Computed values

| Compound | Symmetry | Case | Theory | Volume [Å³ per atom] | experiment |
|---|---|---|---|---|---|
| MgSn$_{2}$O$_{5}$ | Cmcm, orthorhombic | - | rigid-ion Morse (force field) | 13 | - |
| HfZrMoNb$_{2}$N$_{5}$ | Imm2, orthorhombic | - | PBE | 11 | - |
| Sb2O5 | P21/c | at 2.5 GPa | r2SCAN+rVV10 | 11 | Sb2O5 (C2/c) at ambient pressure: volume 11.37 Å³/atom (diffraction) |
| Sn$_{2}$HfGeSi$_{2}$N$_{8}$ | Pm, monoclinic | biaxial ε$_{∥}$ = -0.8%, (001) plane | PET-OMAD-S (machine-learned potential) | 13 | - |
| TiTaNbC$_{3}$ | Pm, monoclinic | - | PBEsol | 11 | - |
| Ta$_{3}$SbN$_{4}$O$_{4}$ | Cm, monoclinic | - | CHGNet 0.3.0 (machine-learned potential) | 14 | - |
| Sn | P63/mmc | - | GFN1-xTB (tight binding) | 34 | Sn (I41/amd): volume 27.05 Å³/atom (diffraction) |
| SiGe | Cm, monoclinic | - | PBEsol | 21 | - |
| TiMoCN | P3m1 | -1.2% biaxial strain in the (10-10) plane | PBEsol | 10 | - |
| BaB$_{6}$ | Pm-3m, cubic | biaxial ε$_{∥}$ = +3%, (111) plane | PET-OMat-S (machine-learned potential) | 12 | unstrained BaB6 (Pm-3m): volume 11.11 Å³/atom (diffraction) |
| CdCl$_{2}$ | Pnnm, orthorhombic | - | PBEsol | 24 | CdCl2 (R-3m): volume 24.94 Å³/atom (diffraction) |
| β-Mn$_{2}$V$_{2}$O$_{7}$ | - | biaxial ε$_{∥}$ = +2%, (100) plane | PBE | 13 | unstrained Mn2V2O7 (C2/m): volume 12.85 Å³/atom (diffraction) |
| CuZr | Pm-3m, cubic | - | PET-OMat-S (machine-learned potential) | 17 | - |
| BaCaFe$_{2}$O$_{6}$ | P4/mmm, tetragonal | without spin polarization | PBEsol | 11 | - |
| rock-salt AgF | Fm-3m | -1.2% uniaxial strain along [001] | LDA | 14 | unstrained AgF (Fm-3m): volume 14.89 Å³/atom (diffraction) |
| Ba3SrH6N2Se12 | P-6 | at 8 GPa | r2SCAN | 20 | - |
| ZnSiN$_{2}$ | R3m, rhombohedral | at 15 GPa | MS2 | 10 | - |
| pyrochlore In$_{2}$Ge$_{2}$O$_{7}$ | - | biaxial ε$_{∥}$ = -1%, (110) plane | MACE-MPA-0 (machine-learned potential) | 11 | unstrained In2Ge2O7 (C2/m): volume 12.73 Å³/atom (300 K, diffraction) |
| ilmenite-type MnNiO$_{3}$ | R-3, rhombohedral | biaxial ε$_{∥}$ = -0.8%, (11-20) plane | MACE-MPA-0+D3(BJ) (machine-learned potential) | 10 | - |
| Al$_{3}$P$_{2}$As | P3m1, trigonal | - | PET-OMAD-S (machine-learned potential) | 21 | - |
| KMgLaMoO$_{6}$ | F-43m, cubic | - | PBE | 13 | - |
| Hf$_{2}$PtNiSn$_{2}$ | R3m, rhombohedral | biaxial ε$_{∥}$ = -0.75%, (0001) plane | PBEsol | 19 | - |
| Na2La2Si3O10 | I4/mmm | - | r2SCAN | 11 | - |
| Ga$_{4}$AlP$_{5}$ | Cm, monoclinic | - | PET-OMat-S+D3(BJ) (machine-learned potential) | 20 | - |